{"compound": "orthorhombic silver copper sulfide", "space_group": "Cmcm, No. 63", "method": "PBE+D3(BJ)", "shear modulus (Hill average) [GPa]": 17.40, "Young's modulus (Hill average) [GPa]": 46.98, "Poisson's ratio (Hill average)": 0.350, "longitudinal speed of sound in a polycrystal [km/s]": 3.417, "transverse speed of sound in a polycrystal [km/s]": 1.642}
{"compound": "wurtzite cadmium sulphide", "space_group": "P6₃mc, No. 186", "method": "r2SCAN+D3(BJ)", "shear modulus (Hill average) [GPa]": 16.34, "Young's modulus (Hill average) [GPa]": 45.15, "elastic constant C11 [GPa]": 86.49, "elastic constant C12 [GPa]": 55.38, "elastic constant C13 [GPa]": 47.89, "elastic constant C33 [GPa]": 95.51, "observed": "shear modulus = 15 GPa, Young's modulus = 45 GPa, C11 = 87 GPa (hexagonal, single crystal, 298 K), C12 = 50.4 GPa (single crystal, 298 K), C13 = 51 GPa, C33 = 93.8 GPa (hexagonal, class 6mm)"}
{"compound": "rhombohedral Mo₂TiB₆", "space_group": "R3̄m, No. 166", "method": "SevenNet-l3i5 (machine-learned potential)", "shear modulus (Hill average) [GPa]": 87.93, "Young's modulus (Hill average) [GPa]": 239.5, "elastic constant C11 [GPa]": 471.2, "elastic constant C12 [GPa]": 245.0, "elastic constant C13 [GPa]": 213.0, "elastic constant C33 [GPa]": 351.9}
{"compound": "rocksalt zinc telluride", "space_group": "Fm3̄m, No. 225", "method": "PET-OMat-S (machine-learned potential)", "shear modulus (Hill average) [GPa]": 27.14, "Young's modulus (Hill average) [GPa]": 70.15, "energy relative to the wurtzite structure [meV/atom]": 296.6, "Poisson's ratio (Hill average)": 0.292, "longitudinal speed of sound in a polycrystal [km/s]": 3.737, "transverse speed of sound in a polycrystal [km/s]": 2.024, "observed": "ZnTe (F-43m): shear modulus = 23.5 GPa, Young's modulus = 60 GPa (polycrystal, 298 K), Poisson's ratio = 0.3 (isotropic average of measured elastic constants), longitudinal speed of sound = 3.8 km/s (298 K)"}